How well do first-principles methods describe C14 ZrMn2 (P63/mmc)?

Lattice constant a. Calculations give 4.806 Å with LDA and 4.857 Å with GGA-PBEsol. Measurements give 5.039 Å (C14, X-ray diffraction), 5.016 Å (C14, X-ray diffraction), 5.04 Å (C14) and 5.03 Å (MgZn2 type (C14)).

Formation energy. Calculations give -0.232 eV/atom with MACE-MPA-0 (machine-learned potential), -0.199 eV/atom with SevenNet-0 (machine-learned potential), -0.231 eV/atom with GGA-PBEsol, -0.171 eV/atom with GGA-PBE, -0.229 eV/atom with LDA, -0.22 eV/atom with SevenNet-l3i5 (machine-learned potential), -0.198 eV/atom with BEEF-vdW and -0.241 eV/atom with PET-OMat-S (machine-learned potential). Measurements give -74.1 kJ/mol, or -0.256 eV/atom (formation enthalpy, powder, high-temperature direct synthesis calorimetry) and -66.6 kJ/mol, or -0.2301 eV/atom (formation enthalpy, high-temperature drop calorimetry).

Lattice constant c. Calculations give 8.095 Å with GGA-PBEsol and 8.013 Å with LDA. In the lab it is 8.279 Å (MgZn2 type (C14)), 8.25 Å (powder, X-ray diffraction) and 8.24 Å (hexagonal).